Calculated properties

Compound & Space group & Case & measured & Method & Result \\
\hline
BaSnS3 & C2/m & - & - & hybrid DFT (HSE06) & calculated direct gap E$_{g}$,dir 1.672 eV \\
PbCdBr2I2 & C2/m & +3.38% shear strain between [010] and [001] & - & GW (G0W0@HSE06) & calculated direct gap E$_{g}$,dir 4.274 eV \\
Cu2 S1 Se3 Si1 Zn1 & #8 & under biaxial strain of +1.6% in the (001) plane, other dimensions fixed & - & PBE0 & calculated direct gap E$_{g}$,dir 2.304 eV; strain energy per atom 4.932 meV per atom; average in-plane normal stress (+ tensile, − compressive) 2.314 GPa \\
As4 Be1 Hg1 Sn2 & #121 & - & - & LMBJ & calculated direct gap E$_{g}$,dir 0.354 eV \\
Cs2 I4 In1 Na1 & #10 & - & - & TASK & calculated direct gap E$_{g}$,dir 4.462 eV \\
low-pressure magnesium boron nitride & - & under biaxial strain of +0.5% in the (11-20) plane & - & hybrid DFT (HSE06) & calculated direct gap E$_{g}$,dir 2.598 eV; strain energy per atom 0.188 meV per atom; average in-plane normal stress (+ tensile, − compressive) 0.981 GPa \\
Sr4ZnCdBi4 & Cm & +3.6% biaxial strain in the (001) plane, other dimensions held & - & hybrid DFT (HSE06) & calculated direct gap E$_{g}$,dir 0.302 eV \\
cesium lead bromide & #140 & - & - & HISS & calculated direct gap E$_{g}$,dir 2.680 eV \\
Pb5 S1 Se3 Te1 & #160 & - & - & SCAN0 & calculated direct gap E$_{g}$,dir 1.606 eV \\
Cd2 Hg1 Mg1 S1 Se3 & #6 & - & - & B3PW91 & calculated direct gap E$_{g}$,dir 1.740 eV \\
Al1 As6 B2 Ga1 In2 & #1 & in the unit cell of In$_{2}$AlGaB$_{2}$P$_{6}$ & - & hybrid DFT (HSE06) & calculated direct gap E$_{g}$,dir 1.084 eV \\
mercury(II) molybdate & #15 & under biaxial strain of +1.2% in the (100) plane & - & DD-RSH-CAM & calculated direct gap E$_{g}$,dir 4.867 eV \\
Cs1 Rb2 Ta1 Te4 & #121 & - & - & hybrid DFT (HSE06) & calculated direct gap E$_{g}$,dir 2.055 eV \\
h-boron nitride & #194 & -1.5% axial strain in the [1-100] direction & BN (hexagonal (layered), P63/mmc): smallest direct gap = 6.42 eV (film, 300 K, photocurrent excitation spectroscopy) & QSGW & calculated direct gap E$_{g}$,dir 7.446 eV \\
silver metaborate & #122 & - & - & TASK & calculated direct gap E$_{g}$,dir 2.670 eV \\
Cd3 Hg1 Se3 Te1 & #156 & in the unit cell of HgZn$_{3}$Se$_{3}$Te & - & hybrid DFT (HSE06) & calculated direct gap E$_{g}$,dir 0.658 eV \\
Al2 As1 In4 P5 & #156 & - & - & HSE12s & calculated direct gap E$_{g}$,dir 1.532 eV \\
ScInW2O8 & P-3m1 & at 6 GPa & - & CAM-B3LYP & calculated direct gap E$_{g}$,dir 6.500 eV \\
scheelite lutetium orthovanadate & - & under biaxial strain of -0.5% in the (110) plane & unstrained LuVO4 (I41/amd): band gap = 3.8 eV (single crystal) & hybrid DFT (HSE06) & calculated direct gap E$_{g}$,dir 4.146 eV \\
AlGa2NAs2 & Imm2 & +2.25% uniaxial strain along [100], other dimensions held & - & hybrid DFT (HSE06) & calculated direct gap E$_{g}$,dir 0.410 eV \\
Se1 Te5 W3 & #8 & - & - & hybrid DFT (HSE06) & calculated direct gap E$_{g}$,dir 1.480 eV \\
Br1 Cs2 I1 K2 O1 & #107 & - & - & hybrid DFT (HSE06) & calculated direct gap E$_{g}$,dir 2.554 eV; hole effective mass (harmonic mean over directions) 2.140 m_e \\
TiGeO4 & I-4m2 & -2.4% biaxial strain in the (001) plane & - & rev-vdW-DF2 & calculated direct gap E$_{g}$,dir 2.630 eV \\
Ag1 S1 Sc1 Se1 & #8 & under biaxial strain of -3% in the (010) plane, other dimensions fixed & - & revTPSS & calculated direct gap E$_{g}$,dir 1.263 eV \\